Calculated properties

According to GGA-PBE, Ti₄H₅ (#111) has a lattice constant a of 4.237 angstrom and a c of 4.551 angstrom.
At the GGA-PBEsol level, Ga at the Pb position (next to 2 Se and 4 Te) in Sn₄Pb₂Se₃Te₃ (#10) (site fraction 1/4) shows a lattice constant a of 7.436 angstrom, a lattice constant b of 4.292 angstrom, a c of 10.70 angstrom, a mean distance between the dopant and its 6 nearest neighbours of 3.019 angstrom and a change in average atomic volume of -2.212 %.
According to GGA-PBEsol, Al₂GaInO₆ (#146) has a lattice constant a of 5.035 angstrom and a c of 13.43 angstrom.
At the r2SCAN+D3(BJ) level, Bi at the Te position (3-fold site) in Te₆O₁₁Br₂ (#63) (site fraction 1/12) shows a lattice constant a of 11.80 angstrom, a lattice constant b of 6.948 angstrom, a c of 15.65 angstrom, a mean distance between the dopant and its 3 nearest neighbours of 2.194 angstrom and a change in average atomic volume of 0.935 %.
According to GGA-PBEsol, Ni2GeSi (P21/m) has a lattice constant a of 5.189 angstrom, a lattice constant b of 3.408 angstrom and a c of 5.638 angstrom.
According to r²SCAN, Lu2AlGaB8 (Amm2) has a lattice constant a of 3.557 angstrom, a lattice constant b of 9.244 angstrom, a c of 7.257 angstrom, a density ρ of 7.420 g/cm^3, a mean nearest-neighbor separation of 1.961 angstrom and a shortest interatomic distance d_min of 1.706 angstrom.
At the GGA-PBE level, GaInPSb (#156) (-2.4% biaxial strain in the (0001) plane, indexed on the ordered cell) shows a lattice constant a of 4.187 angstrom and a c of 7.139 angstrom.
At the GGA-PBE level, GeZrO₄ (#11) shows a lattice constant a of 5.628 angstrom, a lattice constant b of 3.715 angstrom, a c of 7.042 angstrom, a density ρ of 5.260 g/cm^3, a mean nearest-neighbor separation of 1.857 angstrom and a conventional unit-cell parameter β of 102.3 deg.
According to PBE+D3(BJ), Bi at the Sn position (site 2 of 2) in Sn₂TiS₃Se₃ (#156) (site fraction 1/8) has a lattice constant a of 3.679 angstrom, a c of 17.62 angstrom, a mean distance between the dopant and its 6 nearest neighbours of 2.751 angstrom and a change in average atomic volume of 0.904 %.
At the GGA-PBEsol level, NiPtTi₂Si₂ (#11) shows a lattice constant a of 6.208 angstrom, a lattice constant b of 3.707 angstrom, a c of 7.135 angstrom, a density ρ of 8.206 g/cm^3, a mean nearest-neighbor separation of 2.401 angstrom and a conventional unit-cell parameter β of 90.37 deg.
According to r²SCAN, Ga₂NP (#160) has a lattice constant a of 3.524 angstrom, a c of 17.47 angstrom, a density ρ of 4.890 g/cm^3, a mean nearest-neighbor separation of 2.069 angstrom and a shortest interatomic distance d_min of 1.958 angstrom.
According to GGA-PBE, F at the O position (site 2 of 2) in SbNiO₃ (#146) (site fraction 1/24) has a lattice constant a of 5.386 angstrom, a c of 14.44 angstrom, a mean distance between the dopant and its 4 nearest neighbours of 2.310 angstrom and a change in average atomic volume of 1.030 %.
According to r²SCAN, Al₃Cu (#12) has a lattice constant a of 9.039 angstrom, a lattice constant b of 2.771 angstrom and a c of 4.783 angstrom.
According to GGA-PBEsol, ZnMgRb₂F₆ (#123) has a lattice constant a of 4.083 angstrom, a c of 8.166 angstrom, a density ρ of 4.570 g/cm^3, a mean nearest-neighbor separation of 2.203 angstrom and an average distance from Mg to its 6 nearest neighbors of 2.034 angstrom.
According to GGA-PBE, Ga4C (R-3m) has a lattice constant a of 7.669 angstrom, a c of 17.53 angstrom, a density ρ of 4.868 g/cm^3, a mean nearest-neighbor separation of 2.087 angstrom and a mean nearest-neighbour distance of Ga of 2.276 angstrom.
According to DFT-LDA, Ga at the Ge position (site 4 of 6) in SnGe₆Pb (#156) (site fraction 1/24) has a lattice constant a of 4.138 angstrom, a c of 13.73 angstrom, a mean distance between the dopant and its 4 nearest neighbours of 2.497 angstrom and a change in average atomic volume of -0.343 %.
At the GGA-PBEsol level, Al₂In₄P₅As (#6) shows a lattice constant a of 7.077 angstrom, a lattice constant b of 4.079 angstrom, a c of 9.985 angstrom, a density ρ of 4.281 g/cm^3, a mean nearest-neighbor separation of 2.449 angstrom and an average distance from As to its 4 nearest neighbors of 2.569 angstrom.
According to DFT-LDA, Ge at the Sn position (site 2 of 2) in Sn₂NiAg₅ (#25) (x_Ge = 25%) has a lattice constant a of 4.557 angstrom, a lattice constant b of 5.669 angstrom, a c of 5.105 angstrom, a mean distance between the dopant and its 12 nearest neighbours of 2.799 angstrom and a change in average atomic volume of -0.816 %.
At the PBE+D3(BJ) level, MoSnS₄ (#187) shows a lattice constant a of 3.367 angstrom and a c of 11.88 angstrom.
According to r²SCAN, Pt₂YSi₂ (#129) has a lattice constant a of 4.174 angstrom and a c of 9.846 angstrom.
At the PBE+D3(BJ) level, Pb at the Sb position (5-fold site) in Sb₂SSeI₂ (#11) (x_Pb = 25%) shows a lattice constant a of 8.825 angstrom, a lattice constant b of 4.032 angstrom, a c of 10.29 angstrom, a mean distance between the dopant and its 5 nearest neighbours of 3.116 angstrom and a change in average atomic volume of 2.274 %.
According to DFT-LDA, Nb substituting for Hf in Mn2HfTiO6 (R3) (1 in 4) has a lattice constant a of 5.109 angstrom, a c of 13.94 angstrom, a mean distance between the dopant and its 6 nearest neighbours of 2.029 angstrom and a change in average atomic volume of -0.793 %.
According to GGA-PBEsol, K substituting for Cs in CsOs2O6 (I41/amd) (1 in 4) has a lattice constant a of 7.177 angstrom, a c of 10.15 angstrom, a mean distance between the dopant and its 6 nearest neighbours of 3.104 angstrom and a change in average atomic volume of -0.643 %.
According to GGA-PBEsol, InAl₂Y₃N₆ (#157) has a lattice constant a of 6.138 angstrom and a c of 5.439 angstrom.
At the GGA-PBE level, SnEuN₂ (#156) shows a lattice constant a of 3.755 angstrom, a c of 6.017 angstrom, a density ρ of 6.749 g/cm^3, a mean nearest-neighbor separation of 2.172 angstrom and a shortest interatomic distance d_min of 2.056 angstrom.
At the GGA-PBEsol level, a (111) slab of tantalum (Ta) (thickness: approx. 13 Å) shows a lattice constant a of 4.642 angstrom, a mean nearest-neighbor separation of 2.737 angstrom and an out-of-plane distance between the outermost atoms of 11.75 angstrom.
At the GGA-PBEsol level, Sb at the Si position (8-fold site) in Sc₂Y₂Si₃ (#187) (site fraction 1/12) shows a lattice constant a of 4.635 angstrom, a c of 9.532 angstrom, a mean distance between the dopant and its 8 nearest neighbours of 3.088 angstrom and a change in average atomic volume of 3.070 %.
According to GGA-PBEsol, Ti₂ZrPb₃O₉ (#35) has a lattice constant a of 5.583 angstrom, a lattice constant b of 16.75 angstrom and a c of 4.248 angstrom.
At the GGA-PBE level, CuCaP (#194) shows a lattice constant a of 4.035 angstrom, a c of 7.919 angstrom, a density ρ of 4.002 g/cm^3, a mean nearest-neighbor separation of 2.572 angstrom and a shortest interatomic distance d_min of 2.330 angstrom. Experiment gives it a = 4.056, c = 7.805 Å (powder XRD).
At the GGA-PBE level, Al substituting for Sn in HfSnO4 (Cmmm) (under +1.6% of biaxial strain in the (100) plane ({110} on the underlying tetragonal axes), 1 in 4) shows a lattice constant a of 6.728 angstrom, a lattice constant b of 7.008 angstrom, a c of 3.274 angstrom, a mean distance between the dopant and its 6 nearest neighbours of 2.021 angstrom and a change in average atomic volume of -1.189 %.
At the GGA-PBE level, As substituting for S in S (P3221) (1 in 27) (remark: doubtful) shows a lattice constant a of 5.168 angstrom.
According to GGA-PBE, Si₂C₃ (#119) has a lattice constant a of 2.984 angstrom and a c of 21.44 angstrom.